DFT results

- ScNbMnFe (P-43m): r²SCAN net magnetic moment 0.5 μB/atom
- L12 Fe3Pt: r²SCAN largest spin moment on one atom 3.146 μB; vs experiment: ordered moment = 2.7 μB (Cu3Au type, for Fe, 4.2 K, atomically ordered)
- Ir3Co13 (Cmm2): GGA-PBEsol formation energy 0.0 eV/atom
- Cu2P2O7 (P21/c): HSE theoretical band gap 3.5 eV
- HfTa2Fe3 (P4/mmm): HSE (remark: doubtful: it includes the strain energy of another functional's geometry) formation energy 0.1 eV/atom
- tellurium (R-3), at 1.5 GPa: rev-vdW-DF2 volume 32 Å³/atom; vs experiment: Te (P3221) at ambient pressure: volume = 33.77 Å³/atom (diffraction)
- ReO3-type tungstic oxide, at 10 GPa: HSE theoretical smallest direct gap 2.907 eV; vs experiment: WO3 (P21/c) at ambient pressure: smallest direct gap = 3.5 eV (direct optical gap, photoelectrochemical)
- Ag2SbOF5 (Imm2): r²SCAN mean electron effective mass 0.53 m_e
- MnAl2TiO6 (R3), -1% biaxial strain in the (0001) plane: GGA-PBEsol (remark: not the ground state) volume 9 Å³/atom
- W3MoS8 (Imm2), at 2 GPa: rev-vdW-DF2 (remark: doubtful) mean electron effective mass 0.53 m_e
- Mg2Pd5Ag3Au2 (Cm), at 5 GPa: WC density of states within about 0.4 eV of the Fermi level 0.350 states/eV per atom
- PbTi2HfO6 (Fm-3m), at 8 GPa: LAK (remark: doubtful) net magnetic moment 0.2 μB/atom